| formula | space group | case | theory | remark | result | experiment |
|---|---|---|---|---|---|---|
| orthorhombic HfSi | Cmcm | - | HSE06 | doubtful | avg. Fermi velocity v$_{F}$ 6.311 10⁵ m/s | - |
| CaMgSbCl | R-3m | - | DD-r2SCANH+SOC | - | computed direct band gap 3.091 eV | - |
| double perovskite TaAlSr$_{2}$O$_{6}$ | - | - | WC | - | computed band gap 3.69 eV | - |
| PtSi | P4/nmm | - | HSE06 | - | volume 14.3 Å³ per atom | PtSi (Pnma): volume = 14.95 Å³/atom (diffraction) |
| tetragonal PdBaGe$_{3}$ | I4mm | -3% uniaxial strain along [110] | r2SCAN | - | unit-cell edge length a 4.539 Å; c-axis length 10.47 Å; D$_{calc}$ 7.111 g cm⁻³; ⟨d$_{NN}$⟩ 2.711 Å; d$_{min}$(Ge–first shell) 2.534 Å; distance from germanium to the furthest atom in its first coordination sphere 2.714 Å | unstrained PdBaGe3 (I4mm): a = 4.551 Å (single crystal, single-crystal X-ray diffraction) |
| WMo3S8 | P-6m2 | +2.25% shear strain between [1-100] and [0001] | HSE06+D3(BJ) | - | computed direct band gap 2.111 eV; energy difference ΔE with respect to the unstrained lattice 0.755 meV/atom; shear stress 0.626 GPa | - |
| rhombohedral BiBa$_{2}$I | R$\bar{3}$m | - | HSE06 | - | electron effective mass m* 0.39 m₀ | - |
| trigonal LaCaNaF$_{6}$ | P3 | -1% biaxial strain in the (0001) plane | PET-OMat-S (machine-learned potential) | - | energy difference ΔE with respect to the unstrained lattice 1.005 meV/atom; average in-plane stress (tensile positive) -1.185 GPa | - |
| trigonal MoWS$_{3}$Te | P3m1 | - | rev-vdW-DF2 | - | formation energy -0.72 eV per atom | - |
| AgZn2AlS4 | I-42m | on the lattice of NaZn2AlS4 | r2SCAN | - | ⟨d$_{NN}$⟩ 2.337 Å; average of the 4 shortest interatomic distances from the Ag site 2.570 Å | - |
| NiAu | P4/nmm | - | PBEsol | doubtful | c-axis length 6.828 Å | - |
| cubic SnTiCaBaO$_{6}$ | F$\bar{4}$3m | - | r2SCAN | doubtful | hole effective mass (harmonic mean over directions) 1.137 m₀ | - |
| tetragonal Rh$_{2}$FeZr$_{3}$ | P4/mmm | - | PBEsol | - | magnetic moment 0.11 μB per atom | - |
| orthorhombic AgBa$_{2}$O$_{3}$ | Immm | - | PBEsol | - | volume 17.6 Å³ per atom | - |
| tetragonal SnFe$_{6}$Ge | P4/mmm | on the lattice of Fe6AlGe | vdW-DF-cx+SOC | - | mean density of states in a window of roughly ±0.2 eV centred on E$_{F}$ 0.835 states/eV per atom; maximum atom-resolved spin moment 2.151 μ_B; largest magnitude of the atomic orbital moment μ$_{L}$ 0.074 μ_B | - |
| BP | R-3m | - | evGW0@PBEsol | - | computed direct band gap 3.258 eV | BP (F-43m): smallest direct gap = 4.25 eV (film, photo- and electroreflectance) |
| BaSr3Zn2 | P4mm | +1% uniaxial strain along [001] | SevenNet-0 (machine-learned potential) | without LO-TO splitting | highest optical phonon frequency at Γ 98 1/cm | - |
| MgHgO2 | R-3m | - | PBEsol | - | zero-frequency electronic refractive index (directional average) 2.301 | - |
| NbCoNiSi2 | I-4m2 | - | TM | - | volume 12.6 Å³ per atom | - |
| tetragonal AlZnMg$_{4}$ | I422 | - | BEEF-vdW | - | mean density of states in a window of roughly ±0.2 eV centred on E$_{F}$ 0.402 states/eV per atom | - |
| monoclinic Ta$_{2}$LuLaO$_{8}$ | C2 | - | r2SCAN | - | formation energy -3.50 eV per atom | - |
| SiSe2 | I-42d | - | r2SCAN | - | volume 26.4 Å³ per atom | SiSe2 (Ibam): volume = 28.25 Å³/atom (diffraction) |
| trigonal Bi$_{2}$FeBa$_{3}$O$_{9}$ | P$\bar{3}$m1 | - | r2SCAN | - | volume 14.9 Å³ per atom | - |
| hexagonal GaPt$_{2}$Hf | P6$_{3}$/mmc | - | PET-MAD-S 1.6 (machine-learned potential) | - | arithmetic mean of the Voigt and Reuss shear moduli 66.47 GPa; polycrystalline Young's modulus (Hill) 176.9 GPa; elastic constant C$_{11}$ 282.2 GPa; elastic constant C$_{12}$ 144.2 GPa; elastic constant C$_{13}$ 113.3 GPa; elastic constant C$_{33}$ 262.8 GPa | - |